DFT results

Crystal	Space group	Method	Elastic shear modulus [GPa]	Young's modulus of elasticity [GPa]	experimental value
Hg₂InBi₅	#8	r²SCAN+rVV10	8	21	-
Na2SnBi	Pbcm	r²SCAN+rVV10	10	25	-
Bi2In2Se5	P-3m1	r²SCAN+rVV10	19	50	-
rhombohedral C60 polymer (carbon)	-	r²SCAN+rVV10	41	98	C (Fd-3m): shear modulus = 535.1 GPa (single crystal, 0 K); C (diamond, Fd-3m): Young's modulus = 1200 GPa (natural diamond)
Cu₆ZnGe	#187	r²SCAN+rVV10	50	136	-
VCo₄Ga₃	#139	DFT (r2SCAN)	90	234	-
Nb₃Mo₅	#229	DFT (r2SCAN)	98	259	-
CsTe₄	#14	r²SCAN+rVV10	8	20	-
Sr₁₆BeZn₇P₁₆	#1	DFT (r2SCAN)	28	68	-
AgNpO4	P21/c	DFT (r2SCAN)	20	54	-
Hf4SiN3	P63/mmc	DFT (r2SCAN)	121	308	-
Hf₄CoAg	#123	DFT (r2SCAN)	63	163	-